Simulation summary

formula	space group	case	functional	electron affinity [eV]	experimental value
ilmenite NaNbO3	-	(10-11) surface plane, 8.9 Å slab	GGA-PBE	2.59	-
In2AlPAs2	No. 8	(010) surface plane, 4.2 Å slab	HSE06@PBE	3.33	-
tetragonal scheelite BiVO4	-	(001) surface plane, 5.8 Å slab	SCAN	4.70	-
α-quartz GeO2	-	(0001) surface plane, 5.7 Å slab	TPSS	5.71	-
GaAlNP	No. 160	(11-20) surface plane, 5.3 Å slab	PBE+D3(BJ)	4.50	-
CdTe	-	(110)-cut slab, approximately 14 Å thick, with S on the outermost Te sites	optB88-vdW	4.49	-
2H-WS2	No. 194	nanosheet, 5-layer slab	rev-vdW-DF2	4.28	WS2 (R3m): electron affinity = 3.62 eV (film, 1 layer, inverse photoemission with UPS)
CuPt-ordered Ga2PAs	R3m	(11-20) surface, 6.0 Å film	revPBE	4.62	-
chalcopyrite CuInSe2	I-42d	(110) surface, 8.3 Å film	GGA-PBE	4.42	CuInSe2 (chalcopyrite, I-42d): electron affinity = 4.58 eV (300 K)
BaGeF6	R-3m	(11-20) surface, 7.5 Å film	HSE06@PBE	2.89	-
β-CuGaO2	-	(100) surface plane, 8.0 Å slab	r²SCAN	4.68	-
Pb4SnS2Te3	No. 166	(11-20) surface plane, 8.8 Å slab	BLYP	3.37	-
B3 ZnO	-	(110) surface plane, 6.4 Å slab	GGA-PBEsol	4.70	ZnO (wurtzite, P63mc): electron affinity = 4.35 eV
Cs2BrCl	R-3m	(11-20) surface, 5.0 Å film	HSE06@PBE	1.13	-
rock salt NaF	No. 225	(001) surface plane, 6.9 Å slab	HSE06@PBE	0.94	-
InGaN2	No. 160	(11-20) surface plane, 10.1 Å slab	GGA-PBEsol	4.66	-